DFT results

tetragonal perovskite strontium hafnate, (110) in-plane biaxial strain of -1.5% by r2SCAN -> ε(0) 35.5; vs measured: unstrained SrHfO3 (Pnma): static permittivity = 28 (single crystal)
K2NaLiS2 [P-4m2] by AK13 -> ⟨ε$_{∞}$⟩ 2.813, mean long-wavelength refractive index 1.677, birefringence (n$_{e}$ − n$_{o}$) -0.008
AcAlTe2 [P21/m, monoclinic] by r2SCAN -> mean atomic volume 31.8 Å³ per atom
FeMn$_{2}$Sn [F$\bar{4}$3m, no. 216] by MS-B86bl -> total magnetic moment per atom 2.19 μ_B/atom; vs measured: FeMn2Sn (alloy, P63/mmc): saturation moment per atom = 1.045 μB (5 K, neutron powder diffraction)
Ba$_{4}$S$_{3}$Sr$_{2}$Te$_{3}$ [Cm, no. 8] by r2SCAN -> mean atomic volume 36.4 Å³ per atom
GeIrF6 [R-3] by PBEsol (remark: doubtful) -> average DOS within approximately ±0.2 eV of the Fermi level 0.724 states/eV per atom
BiLaNi [P6$_{3}$/mmc, no. 194], using the LaNiSb cell parameters by r2SCAN (remark: without LO-TO splitting) -> ω$_{max}$(Γ) 220 cm⁻¹
F$_{6}$NaRh [R$\bar{3}$, no. 148] by PBEsol (remark: without LO-TO splitting) -> ω$_{max}$(Γ) 640 cm⁻¹
awaruite (FeNi$_{3}$), under biaxial strain of +2.4% in the (001) plane, other dimensions fixed by PBEsol+DMFT -> maximum dynamically screened moment of a d shell in the paramagnetic state 2.630 μB, max. instantaneous d moment 2.819 μB
SbNbO4 [Cmc21] by SevenNet-0 (machine-learned potential) -> E$_{form}$ -2.05 eV per atom
Al$_{3}$GaP$_{2}$Sb$_{2}$ [Cm, no. 8] by PET-OMat-S (machine-learned potential) -> E$_{form}$ -0.31 eV per atom
La2Rh2Au [P2/m] by HISS -> theoretical bandgap energy 0.00 eV